KNbO3 (P4mm, tetragonal) by PBE => calculated band gap 1.57 eV
Ir2PtNiSi4 (Pm, monoclinic) by PBE => calculated band gap 0.00 eV
YFe2Si2 (I4/mmm, tetragonal) by vdW-DF-cx => calculated band gap 0.00 eV
Ba2ZrTiO6 (Pmm2), at 3 GPa by HSE06 => calculated band gap 3.90 eV; vs experimental value: Ba2ZrTiO6 (alloy, Pm-3m) at ambient pressure: band gap 3.3 eV (diffuse reflectance)